DFT results

tungsten titanium oxide (WTi$_3$O$_8$) (space group C2/m), -1% biaxial strain in the (001) plane; PET-OMat-S (machine-learned potential); cell volume per atom: 11.0 Å³ per atom
SnGeBi$_2$Te$_5$ (space group R3m), +1.2% biaxial strain in the (0001) plane; rev-vdW-DF2; cell volume per atom: 33.5 Å³ per atom
tetragonal MoO$_2$, at 5 GPa, started as rutile; DFT-PBE; cell volume per atom: 11.4 Å³ per atom; vs experiment: MoO2 (P42/mnm) at ambient pressure: volume = 11.02 Å³/atom (diffraction)
barium zirconium titanium oxide (Ba$_2$ZrTiO$_6$) (space group Pmm2), -2% biaxial strain in the (001) plane; rigid-ion Morse (force field) (remark: doubtful); cell volume per atom: 13.5 Å³ per atom
ZnHg$_3$SeTe$_3$ (space group P4/mmm); MACE-MPA-0 (machine-learned potential); cell volume per atom: 27.2 Å³ per atom
lithium niobium oxide (LiNbO$_2$) (space group P6$_3$/mmc); PET-MAD-S 1.6 (machine-learned potential); cell volume per atom: 9.6 Å³ per atom; vs experiment: volume = 9.66 Å³/atom (diffraction)
chromium titanium hafnium nitride (CrTiHfN$_3$) (space group P3m1); DFT-PBEsol; cell volume per atom: 9.7 Å³ per atom
holmium neodymium manganese boride (Ho$_2$NdMn$_{13}$B$_2$) (space group C222); DFT-PBE; cell volume per atom: 13.9 Å³ per atom
NbMoS$_3$Se (space group P3m1), at 6 GPa; DFT (LDA); cell volume per atom: 16.8 Å³ per atom
Pd-Sn compound PdSn$_4$ (space group Ccce); DFT-PBEsol; cell volume per atom: 23.6 Å³ per atom; vs experiment: volume = 23.55 Å³/atom (diffraction)
Si$_7$C (space group Amm2), -3.6% biaxial strain in the (001) plane; DFT-r2SCAN; cell volume per atom: 16.6 Å³ per atom
indium gallium aluminum nitride (In$_2$GaAlN$_4$) (space group P3m1), +1.5% biaxial strain in the (11-20) plane; SCAN; cell volume per atom: 13.4 Å³ per atom